Simulation summary

* PbGeSi3 (R3m): HSE06 hybrid DFT calculated band gap 0.00 eV
* HfPt2Te6 (R-3): HSE06+D3(BJ) (remark: doubtful: it relaxed to a cell whose proportions differ from the given one's by over 8%) calculated band gap 0.00 eV
* CsTe (Pbam): HSE06 hybrid DFT calculated band gap 1.81 eV
* PdPtAgGa (#139), +2% biaxial strain in the (001) plane: HISS calculated band gap 0.00 eV
* Pb5SeTe4 (#166): HSE12s calculated band gap 1.02 eV
* CaZnBiH (#156): GGA-PBEsol calculated band gap 0.59 eV
* CaWS4 (I41/a): DFT-LDA calculated band gap 0.69 eV
* HfS (I41md), -3% biaxial strain in the (001) plane, other dimensions held: r2SCAN meta-GGA calculated band gap 0.00 eV
* Ga2AlB3N2Sb4 (#8), on the lattice of Ga2AlB3N2As4: EV93 calculated band gap 0.00 eV
* HfZr3Nb4N4 (#107): r²SCAN+SOC calculated band gap 0.00 eV
* Ca2HgZnS4 (R3m): HSE06 hybrid DFT calculated band gap 1.94 eV
* ScGaAl2N4 (#156), at 6 GPa: TASK calculated band gap 3.88 eV
* AgO2F6 (#2), at 1 GPa: HSE12s calculated band gap 3.27 eV
* Ta6CN5 (Amm2): HSE06 hybrid DFT calculated band gap 0.00 eV
* MgZn2O3 (#156), at 5 GPa: PBE0 calculated band gap 3.76 eV [measured: MgZn2O3 (alloy, P63mc): band gap 3.99 eV (film, optical transmission)]
* SrCaGe2Se4 (P2/m), -1.2% biaxial strain in the (001) plane: WC calculated band gap 1.32 eV
* GeSn (Pmma): r2SCAN meta-GGA calculated band gap 0.00 eV
* Ag2CdGeSe2Te2 (#5), -0.5% uniaxial strain along [010]: M06-SX calculated band gap 0.86 eV
* AuSnSb2 (#65), at 2 GPa: HSE06 hybrid DFT calculated band gap 0.00 eV
* orthorhombic Sb2Se3 (Pnma): GW (G0W0 from HSE06) calculated band gap 1.46 eV [measured: band gap 1.29 eV (orthorhombic, (Sb4Se6)n ribbons along c, single crystal, 300 K, optical absorption)]
* V4N3 (I4/mmm): r²SCAN+SOC calculated band gap 0.00 eV
* CuScS2 (#122), +2.25% shear strain between [001] and [110]: HSE06 hybrid DFT calculated band gap 2.18 eV [measured: unstrained CuScS2 (P3m1): band gap 2.05 eV (powder, diffuse reflection spectroscopy)]
* SnGeSi4 (P3m1), at 4 GPa: HSE06 hybrid DFT calculated band gap 0.58 eV
* Be4SO3 (#215): GGA-PBEsol calculated band gap 2.44 eV
* MoPdGa (#187): HSE06 hybrid DFT calculated band gap 0.00 eV
* HfRhCuSn (#216): DFT-LDA calculated band gap 0.00 eV
* CaN2Cl2 (#12): GW (G0W0 from PBEsol) calculated band gap 9.53 eV
* CsIrTe2 (#166), +0.75% uniaxial strain along [0001]: HSE06 hybrid DFT calculated band gap 1.59 eV
* Cs2TlCl3 (#71), +0.75% biaxial strain in the (001) plane: WC calculated band gap 3.94 eV
* Si2C3 (#119), at 5 GPa: GFN1-xTB (tight binding) calculated band gap 1.74 eV
* Mo3Rh2Pt (#187): HSE06 hybrid DFT calculated band gap 0.00 eV
* CaAgPO4 (#82): GGA-PBEsol calculated band gap 2.26 eV